Simulation summary

1. Sc5PtNi4 (space group P4/mmm), neutral Sc vacancy (site 3 of 3), 40-atom cell: rev-vdW-DF2 DOS within ~0.4 eV of EF 0.668 states/eV per atom
2. Ca1 Co4 La1 (space group F-43m), point defect Vac_Ca⁰, cell size N_atoms = 24: HSE06 (remark: doubtful: the run may have ended in a false, metastable or unconverged electronic or spin state) DOS within ~0.4 eV of EF 0.365 states/eV per atom, spin polarisation near the Fermi level -11.75 %, total spin moment ms of the cell 22.74 μ_B, largest atomic spin magnetic moment 2.121 μ_B
3. W4Mn (space group I4/m), (100) surface, 10.3 Å film: HSE06 DOS within ~0.2 eV of EF 0.433 states/eV per atom, spin polarisation near the Fermi level -1.57 %, largest atomic spin magnetic moment 4.077 μ_B
4. rock-salt ZnO (space group Fm-3m): vdW-DF-cx calculated largest eigenvalue gap in the neighborhood of the Fermi level 1.050 eV, calculated occupied-unoccupied gap 1.050 eV; vs observed: ZnO (wurtzite, P63mc): band gap 3.37 eV
5. Ge1 Si2 Sn3 (space group Cm): PBEsol softest optical mode frequency at q = 0 (negative if unstable) 43.21 cm^-1
6. Cs2 F4 O2 Te1 (space group C2/m): SevenNet-l3i5 (machine-learned potential) incompressibility 13 GPa
7. Ge4 Pd4 S1 Se3 (space group P1): HSE06 (remark: doubtful: it includes the strain energy of another functional's geometry) mixing enthalpy with respect to Pca21 PdGeS and Pca21 PdGeSe 6.928 meV atom⁻¹
8. Co3PdN (space group Pm-3m), In substituting for Pd, 1 in 8: r²SCAN lattice parameter a 3.795 Å, ⟨d⟩ from the doped site to its 12 NNs 2.698 Å, change in cell volume per atom 0.435 %
9. Fe2 Si3 (space group P-3m1), point defect Ru_Fe, substitution level 1/18: HSE06 substitution energy E_sub -1.42 eV
10. La3Rh2Ag2Ge4 (space group Immm), Pt substituting for Ag, 1 in 6: PBEsol (remark: doubtful: it relaxed to a cell whose proportions differ from the given one's by over 8%) substitution energy E_sub -1.51 eV
11. rock-salt gallium telluride, point defect Co_Ga, substitution level 1/16: MACE-MPA-0 (machine-learned potential) (remark: doubtful) substitution energy E_sub 0.96 eV
12. bcc tantalum: PET-MAD-S 1.6 (machine-learned potential) aggregate compressional wave velocity VP 3.331 km/s, vt (polycrystal) 1.469 km/s, θD from elastic constants 187.9 K; vs observed: longitudinal speed of sound 4.1 km/s (polycrystal, 293 K), transverse speed of sound 2.09 km/s (polycrystal), Debye temperature 245 K (bcc, calorimetric, approximate)
13. KTe (dipotassium ditelluride) (space group P63/mmc), (11-20) slab, d_slab = 5.6 Å: N12 (remark: doubtful: it includes the strain energy of another functional's geometry) E_surf 0.16 J m⁻²
14. In1 S2 Se1 Y4 (space group I-4m2): PET-MAD-S 1.6 (machine-learned potential) volume per atom 24.5 Å3/atom
15. Al2 Hf1 Pd3(10-10) (space group P-3m1), d_slab = 11.5 Å: PBEsol vacuum work function 3.81 eV
16. Al1 In2 Te4(101) (space group I-42m), d_slab = 5.7 Å: TM vacuum work function 3.73 eV
17. C14 TaCo2 (space group P63/mmc): HSE06 largest atomic spin magnetic moment 2.217 μ_B
18. Ag5Cu2 (space group C2/m): HSE06 calculated bandgap energy 0.00 eV
19. Ba1 Ca2 Pt1 Sr1 (space group P2/m), point defect La_Ca, substitution level 1/12: r²SCAN DOS within ~0.4 eV of EF 0.791 states/eV per atom
20. Ca6 Se1 Te5(010) (space group C2/m), d_slab = 13.2 Å: HISS ionization potential (IP) 5.11 eV
21. Cl6 In1 Li2 Rb1 (space group R-3), point defect Vac_Cl⁰, cell size N_atoms = 30: HISS calculated largest eigenvalue gap in the neighborhood of the Fermi level 3.015 eV, calculated occupied-unoccupied gap 1.787 eV, total spin moment ms of the cell 1 μ_B, largest atomic spin magnetic moment 0.320 μ_B
22. BN (boron nitride) (space group P-6m2), point defect Au_B (site 1 of 2), 3.12% Au-doped: r2SCAN+rVV10 lattice parameter a 2.538 Å, c-axis lattice parameter 6.547 Å, ⟨d⟩ from the doped site to its 3 NNs 1.854 Å, change in cell volume per atom 3.153 %
23. Al1 Fe5 Si4(110) (space group P4/mmm), d_slab = 7.8 Å: LDA vacuum work function 5.02 eV
24. Ag3Cu2 (space group I4/mmm): r²SCAN lattice parameter a 2.823 Å, c-axis lattice parameter 18.77 Å